{"compound": "SnO₂", "space_group": "C2/m", "method": "DFT (LDA)", "volume [Å³/atom]": 14.1, "observed": "SnO2 (P42/mnm): volume = 11.92 Å³/atom (diffraction)"}
{"compound": "SrPbTi₂SnO₈", "space_group": "Cm", "method": "DFT-PBEsol", "shear modulus (Hill average) [GPa]": 30.91, "Young's modulus (Hill average) [GPa]": 84.92, "Poisson's ratio (Hill average)": 0.374, "longitudinal speed of sound in a polycrystal [km/s]": 5.131, "transverse speed of sound in a polycrystal [km/s]": 2.303}
{"compound": "zinc-blende ZnS", "space_group": "F4̄3m", "system": "biaxially strained by +1.6% in the (110) plane", "method": "PET-MAD-S 1.6 (machine-learned potential)", "remark": "without LO-TO splitting", "highest zone-center phonon [cm-1]": 270, "observed": "unstrained ZnS (F-43m): highest zone-centre phonon = 276.9 cm⁻¹ (inelastic neutron scattering at room temperature)"}
{"compound": "MgLu3Y2", "space_group": "P4/mmm", "method": "rev-vdW-DF2", "volume [Å³/atom]": 28.3}
{"compound": "LuTlSSe", "space_group": "P6̄m2", "method": "SevenNet-l3i5 (machine-learned potential)", "formation energy [eV/atom]": -1.42}
{"compound": "MgCd₄SeS₄", "space_group": "I4̄", "method": "PET-OMAD-S+D3(BJ) (machine-learned potential)", "elastic constant C44 [GPa]": 23.18, "highest zone-centre vibration of the computed cell [cm⁻¹]": 354.8, "energy of mixing from MgCd4S5 and MgCd4Se5 in the I-4 structure [meV/atom]": -3.812, "Poisson's ratio (Hill average)": 0.386, "longitudinal speed of sound in a polycrystal [km/s]": 4.178, "transverse speed of sound in a polycrystal [km/s]": 1.799}
{"compound": "SrAu₂Si₂", "space_group": "I4/mmm", "system": "constrained to the LaAu₂Si₂ lattice", "method": "PET-MAD-S 1.6 (machine-learned potential)", "lowest optical phonon at the zone centre (negative if imaginary) [cm⁻¹]": 46.56}
{"compound": "YCoGa2", "space_group": "Cmcm", "method": "DFT-PBEsol", "bulk modulus [GPa]": 102}
{"compound": "TiTa5Pt2", "space_group": "P-4m2", "method": "DFT-r2SCAN", "lattice constant a [Å]": 5.154, "lattice constant c [Å]": 5.107, "density [g/cm³]": 16.44, "mean distance to the nearest neighbour [Å]": 2.635}
{"compound": "YInGe2O7", "space_group": "C2", "system": "-2% biaxial strain in the (001) plane", "method": "DFT-HSE06", "theoretical band gap [eV]": 4.91}
{"compound": "MgZr₆Al", "space_group": "P4/mmm", "method": "DFT-HSE06", "theoretical band gap [eV]": 0.00}
{"compound": "Al₂GaB₂P₅", "space_group": "Cm", "method": "SevenNet-0 (machine-learned potential)", "volume [Å³/atom]": 16.8}
{"compound": "KCuAl₂Se₄", "space_group": "I4̄", "method": "DFT-HSE06", "remark": "without LO-TO splitting", "highest zone-center phonon [cm-1]": 369}
{"compound": "MgCN₂", "space_group": "R3̄m", "system": "-3% [112̄0] uniaxial strain", "method": "PET-MAD-S 1.6 (machine-learned potential)", "energy relative to the unstrained cell [meV/atom]": 4.008, "uniaxial stress, positive in tension [GPa]": -4.088}
{"compound": "Heusler MnCo₂Si", "system": "biaxially strained by +4.5% in the (110) plane", "method": "WC", "magnetic moment [μB/atom]": 1.25, "observed": "unstrained MnCo2Si (Heusler L2_1, Fm-3m): saturation moment per atom = 1.25 μB (low temperature magnetometry)"}
{"compound": "ZrSnO₄", "space_group": "I4̄m2", "method": "DFT-r2SCAN", "lattice constant a [Å]": 3.973, "lattice constant c [Å]": 10.73, "density [g/cm³]": 5.369, "mean distance to the nearest neighbour [Å]": 2.060}
{"compound": "In2PbGeI4Br2", "space_group": "Cm", "method": "DFT-r2SCAN", "formation energy [eV/atom]": -0.72}
{"compound": "HfTiPd₄Al₂", "space_group": "P6̄m2", "method": "DFT-PBEsol", "elastic constant C33 [GPa]": 276.1, "elastic constant C44 [GPa]": 31.71, "Poisson's ratio (Hill average)": 0.364, "longitudinal speed of sound in a polycrystal [km/s]": 5.047, "transverse speed of sound in a polycrystal [km/s]": 2.331, "elastic Debye temperature [K]": 310.0}
{"compound": "Mg2Sc2Ag3", "space_group": "R-3m", "method": "DFT (LDA)", "density of states within about 0.2 eV of the Fermi level [states/eV per atom]": 0.572}
{"compound": "Rb₂CsIrO₆", "space_group": "Fm3̄m", "method": "DFT-PBEsol", "remark": "doubtful", "hole mass (harmonic mean over directions) [m_e]": 7.220}
{"compound": "V3Mo5", "space_group": "P4/mmm", "method": "HSE12s+SOC", "theoretical band gap [eV]": 0.00}
{"compound": "Mg3Mn3Se4Te2", "space_group": "P3m1", "method": "DFT (LDA)", "remark": "not the ground state", "largest spin moment on one atom [μB]": 4.282}
{"compound": "Ta₃Ru", "space_group": "Cmcm", "method": "DFT-r2SCAN", "density of states within about 0.2 eV of the Fermi level [states/eV per atom]": 0.459}
{"compound": "Ir₃NiSi₂", "space_group": "P4̄m2", "method": "DFT-PBEsol", "bulk modulus [GPa]": 251}